Calculated properties

[PBEsol on HSE06 geometries] β-Si3N4 (#176), Au(i), charge 0, spin 1/2, about C3h symmetry, nucleus: Au with 9 N at 2.54 to 2.88 Å and 3 Si at 2.70 Å, part of the defect and with the most spin (remark: transition-metal guests' couplings missed their lab check): A_iso(¹⁹⁷Au) = 2398 MHz, b(¹⁹⁷Au) (A∥ = A_iso + 2b) = 0.72 MHz
[LC-ωPBE-D3(BJ)/SMD//B3LYP-D4] reaction H2O + Ge(OH)3(OSiH3) → SiH3(OH) + Ge(OH)4 in aqueous solution, undissociated molecules at 1 mol/L in pure water, no explicit solvent (remark: checked against only a few measurements): reaction free energy at 25 °C = 1.9 kJ/mol
[r²SCAN] tetragonal BaIr2P2 (#139): lattice parameter along the a axis = 3.958 Å, c-axis lattice parameter = 12.762 Å [measured: a = 3.946, c = 12.572 Å (ThCr2Si2-type tetragonal, ceramic, 300 K, powder XRD)]
[r²SCAN+rVV10] polar orthorhombic Hf0.5Zr0.5O2 (space group 29) with a cation-site Ti fraction of 6.25%, (001) film at -1% biaxial strain, one quasi-random Hf15Zr15Ti2O64 cell, uniform polarization reversal with oxygen crossing the cation planes, through Pbcm (remark: this method missed its lab check; real films switch at far lower fields): intrinsic coercive field from max. dE/dP along the path, forward switching = 15.0 MV/cm, intrinsic coercive field for backward switching, from the steepest slope of the energy path = 15.1 MV/cm
[a collision-limit estimate on ωB97M-V//PBE0-D3(BJ)] the gas-phase reaction Mo(Me-amd)3 → Mo(Me-amd)2 + Me-amd, Me-amd: N,N'-dimethylacetamidinato (remark: not checked against measurements): log10 of the upper-bound first-order rate constant (s⁻¹) in the high-pressure limit at 200 °C = -18.5, log10 of the upper-bound first-order rate constant (s⁻¹) in the high-pressure limit at 300 °C = -11.8, log10 of the upper-bound first-order rate constant (s⁻¹) in the high-pressure limit at 400 °C = -7.1
[r²SCAN] 4H-SiC (P63mc), B on Si's site next to B on Si's site, 4H polytype, charge 0, on the Si site with 4 C at 1.89 to 1.90 Å, atom: B with 4 C at 1.60 to 1.98 Å, part of the defect: net Bader charge on B in the ground state = 1.71 e
[RPBE ΔSCF on r²SCAN+rVV10 geometries] bare Ru(0001), I atom (bonded to Hf, and to 3 Ru of the surface; one of 2 alike) of intact adsorbed HfI4, coverage 0.99 per nm² (remark: not checked against measurements; partly dissociated, with a bond stretched by over 18%): ΔEB(I 3d5/2) relative to Hf-bonded I in HfI4 gas with the surface's pre-adsorption work function added = -1.02 eV
[CCSD(T)//ωB97X-D3(BJ)] gas-phase dissociative electron attachment e⁻ + Mg(OH)(OEt) → Mg(OEt)⁻ + OH (remark: not checked against measurements): thermochemical reaction threshold ΔE(0 K) = 3.47 eV
[r²SCAN+rVV10] a free-standing (100) film of 6 cation layers cut from cubic (fluorite, Fm-3m) CeO2, with 1 NH3 taken up on each face per 29 Å² cell (remark: not checked against measurements): bond length averaged over cation layer 1 as counted from each of the two surfaces = 2.308 Å, bond length averaged over cation layer 2 as counted from each of the two surfaces = 2.347 Å, bond length averaged over cation layer 3 as counted from each of the two surfaces = 2.349 Å
[HSE06 on r²SCAN geometries] a-In–Ga–Zn–O with cation ratio In:Ga:Zn = 2:1:3, O atom (bonded to 1 In, 2 Ga and 1 Zn; to 2 In, 1 Ga and 1 Zn without the defect; 3.31 Å from the defect) at interstitial H (charge -1; as a hydroxyl; nearest metals Zn at 2.4 Å, Ga at 2.5 Å, In at 2.7 Å, In at 2.7 Å and In at 2.7 Å) (remark: such values missed their lab check; a learned potential made the glass; metals trap two of the electrons, and in HSE06 such forms are almost never as stable as charge +1; includes a lasting rearrangement of the glass): NQCC C_Q for ¹⁷O = 4.25 MHz
[r²SCAN+rVV10] a shorted capacitor of polar (Pca21) Hf0.5Zr0.5O2 (001) between Mo(110) electrodes, 8 cation planes thick, ordered alloy, bcc Mo strained to fit the film, abrupt single-domain model, polarization counted from cubic fluorite, with 1/2 H added for each outermost cation at its top interface, polarized away from the top interface (remark: the same calculation in HSE06 missed its lab check): φBn at the interface where P points from the electrode into the film = 1.56 eV, Φn (P pointing toward the interface) = 1.41 eV, φBp at the interface where P points from the electrode into the film = 3.05 eV, EF − EV at the interface that the polarisation points towards = 3.19 eV
[ωB97M-V/SMD//B3LYP-D4] first transition state for Ge-Sn bond cleavage by F⁻ in the GeSn cluster model Ge(OH)3-SnH3 in water, 3 further explicit waters, etchant at 1 mol/L, associative path; at this point: Ge-F forms: Wiberg bond index of the Ge–Sn bond to the leaving group = 0.87, partial charge on the central Ge from IAO population analysis = 1.25 e, leaving-tin IAO charge = 0.58 e, Wiberg index of the developing Ge···F bond = 0.16